Calculated properties

Task: estimate the r²SCAN result for ScInTe3 in #166 (no spin).
Answer: formation energy per atom -0.9 eV atom⁻¹

Task: estimate the r²SCAN result for SrAu2 in #74.
Answer: formation energy per atom -0.8 eV atom⁻¹

Q: What does PBEsol give for YSi3 in I4/mmm?
A: The formation energy per atom is -0.5 eV atom⁻¹.

Task: estimate the r²SCAN result for Mg2CdWO6 in P21.
Answer: formation energy per atom -2.4 eV atom⁻¹

Q: What does r²SCAN+rVV10 give for Ca2CdP2 in Cmc21?
A: The formation energy per atom is -1.1 eV atom⁻¹.

Q: What does r²SCAN give for YTiNi in #129?
A: The formation energy per atom is -0.3 eV atom⁻¹.

Q: What does HSE06 give for X2-Y2SiO5?
A: The formation energy per atom is -3.5 eV atom⁻¹.
In experiments on it, the formation enthalpy is -2868 kJ/mol, or -3.716 eV/atom (high-temperature drop solution calorimetry).

Task: estimate the HSE06+D3 result for InAsSe3 in #36.
Answer: formation energy per atom -0.4 eV atom⁻¹

Task: estimate the LDA result for Sc6N5 in C2/m.
Answer: formation energy per atom -2.1 eV atom⁻¹

Q: What does r²SCAN+rVV10 give for CuGeON in #26?
A: The formation energy per atom is -0.7 eV atom⁻¹.

Task: estimate the r²SCAN result for DyTl3 in #221.
Answer: formation energy per atom -0.3 eV atom⁻¹
As measured, it has a formation enthalpy of -32.6 kcal/mol, or -0.3534 eV/atom (AuCu3 type, 298 K, DTA).

Task: estimate the r²SCAN result for ThAsTe in #129.
Answer: formation energy per atom -1.4 eV atom⁻¹